SnGeSi2O8 [Pm] by DFT (r2SCAN) → volume per atom 9 Å³ per atom
TiMoSi2 [Pmn21] by SevenNet-l3i5 (machine-learned potential) → volume per atom 15 Å³ per atom
ordered Hf0.4Zr0.4Ti0.2N [#71] by PET-OMat-S (machine-learned potential) → volume per atom 12 Å³ per atom
ordered Zr0.5Ti0.5PCl [#6] by r2SCAN+D3(BJ) → volume per atom 22 Å³ per atom
IrCoGeSi [#4] by MACE-MPA-0 (machine-learned potential) → volume per atom 13 Å³ per atom
ordered Cd0.5Hg0.5Te [#156] by PET-MAD-S 1.6 (machine-learned potential) → volume per atom 35 Å³ per atom
Nb5Se2S2 [#12] by DFT (PBEsol) → volume per atom 17 Å³ per atom
CdScInSe4 [P222] by DFT (r2SCAN) → volume per atom 29 Å³ per atom
Li [Fm-3m] by PET-OMat-S (machine-learned potential) → volume per atom 20 Å³ per atom [expt.: volume 21.35 Å³/atom (diffraction)]
ordered Mg0.6Zn0.4O [#71] by PET-OMAD-S (machine-learned potential) → volume per atom 10 Å³ per atom
GeSiCSn [#160] by DFT (PBE) → volume per atom 19 Å³ per atom
ordered ZnGa0.5Al1.5O4 [#166] by MACE-MPA-0+D3(BJ) (machine-learned potential) → volume per atom 10 Å³ per atom
CaZrO3 [I4/mcm] by DFT (LDA) → volume per atom 13 Å³ per atom [expt.: CaZrO3 (Pm-3m): volume 12.99 Å³/atom (diffraction)]
ZnSnO3 [C2/m] by DFT (PBE) → volume per atom 14 Å³ per atom
VNbS4 [Cmmm] by DFT (PBEsol) → volume per atom 18 Å³ per atom
PbZnO2 [#99] by DFT (LDA) (remark: doubtful: it relaxed to a cell whose proportions differ from the given one's by over 8%) → volume per atom 15 Å³ per atom